DFT results

Within rev-vdW-DF2, ordered W0.5Mo0.5S2 (space group #51) is found to have a volume of 17.9 Å^3/atom.
Within rVV10, Ta3CN2 (space group #155) is found to have a volume of 11.4 Å^3/atom.
Hf5Te4 (space group #87) was studied in DFT (PBE), where its volume equals 24.3 Å^3/atom.
Within PET-OMAD-S (machine-learned potential), Sn3Ge6SeS5Te3 (space group #157) is found to have a volume of 23.4 Å^3/atom.
Measurements on NbYO4 (C2/c) find a volume of 12.22 Å³/atom (diffraction). Within MACE-MPA-0 (machine-learned potential), fergusonite NbYO4 (space group #15) is found to have a volume of 12.9 Å^3/atom.
Within DFT (PBEsol), β1-Ni3Si is found to have a volume of 10.4 Å^3/atom.
3R-NbS2 (space group R3m) was studied in rev-vdW-DF2, where its volume equals 19.3 Å^3/atom.
ordered Zn0.125Cd0.875Te (space group #156) was studied in DFT (PBEsol), where its volume equals 33.3 Å^3/atom.
In experiments on Pd3Cs2S4 (C2/m), the volume is 25.94 Å³/atom (diffraction). Pd3Cs2S4 (space group #69) was studied in DFT (PBEsol), where its volume equals 25.9 Å^3/atom.
Within DFT (r2SCAN), RbO (space group Immm) is found to have a volume of 22.1 Å^3/atom.
In experiments on TaLiO3 (R3c), the volume is 10.57 Å³/atom (293 K, diffraction). ferroelectric TaLiO3 (space group #161) was studied in r2SCAN+D3(BJ), where its volume equals 10.4 Å^3/atom.
YScN2 (space group P4/mmm) was studied in DFT (PBE), where its volume equals 13.2 Å^3/atom.
Within DFT (PBEsol), PdCo (space group #187) is found to have a volume of 12.8 Å^3/atom.
FeMnB2 (space group #26) was studied in DFT (PBEsol), where its volume equals 8.0 Å^3/atom.
Sc3In3Ga2BAl3N12 (space group #143) was studied in DFT (LDA), where its volume equals 11.9 Å^3/atom.
ordered Zr0.5Ti0.5O2 (space group #13) was studied in PET-MAD-S 1.6 (machine-learned potential), where its volume equals 12.9 Å^3/atom.
Nb2TiN3 (space group #63) was studied in DFT (r2SCAN), where its volume equals 10.3 Å^3/atom.
Within PET-OMat-S (machine-learned potential), Mo2WTaSi8 (space group #35) is found to have a volume of 13.9 Å^3/atom.
When GaP (F-43m) is measured, the volume is 20.24 Å³/atom (diffraction). Within PET-OMAD-S+D3(BJ) (machine-learned potential), zinc-blende GaP (space group F-43m) is found to have a volume of 19.5 Å^3/atom.
Within PW91, AlIn3As4 (space group P-43m) is found to have a volume of 27.8 Å^3/atom.
Measurements on CoP (Pnma) find a volume of 11.66 Å³/atom (diffraction). Within DFT (PBEsol), orthorhombic CoP is found to have a volume of 11.0 Å^3/atom.
Within PET-OMAD-S (machine-learned potential), Cd3SeTe2 (space group #156) is found to have a volume of 32.1 Å^3/atom.
In the lab, Sb2Te3 (R-3m) shows a volume of 31.24 Å³/atom (diffraction). Sb2Te3 (space group #62) was studied in PBE+D3(BJ), where its volume equals 31.4 Å^3/atom.
Within SevenNet-0 (machine-learned potential), In3YO6 (space group #6) is found to have a volume of 13.0 Å^3/atom.
Within DFT (PBE), CoCuYP2 (space group #119) is found to have a volume of 14.5 Å^3/atom.
In the lab, ZrGeO4 (I41/a) shows a volume of 10.41 Å³/atom (diffraction). Within rev-vdW-DF2, ZrGeO4 (space group #88) is found to have a volume of 10.7 Å^3/atom.
As measured, SnSe2 (P-3m1) has a volume of 25.73 Å³/atom (diffraction). Within PBEsol+D3, 1T-SnSe2 (space group #164) is found to have a volume of 24.5 Å^3/atom.
Within PET-OMat-S+D3(BJ) (machine-learned potential), ordered BiBr0.5I2.5 (space group #8) is found to have a volume of 41.4 Å^3/atom.
Within DFT (PBEsol), full-Heusler GaMnCo2 is found to have a volume of 11.1 Å^3/atom.
ZnSn2O3 (space group #11) was studied in r2SCAN+D3(BJ), where its volume equals 17.1 Å^3/atom.
ordered Mg0.4Zn0.4Cd0.2O (space group #8) was studied in MACE-MPA-0 (machine-learned potential), where its volume equals 13.1 Å^3/atom.
Within DFT (PBE), Ti2CN (space group #164) is found to have a volume of 9.9 Å^3/atom.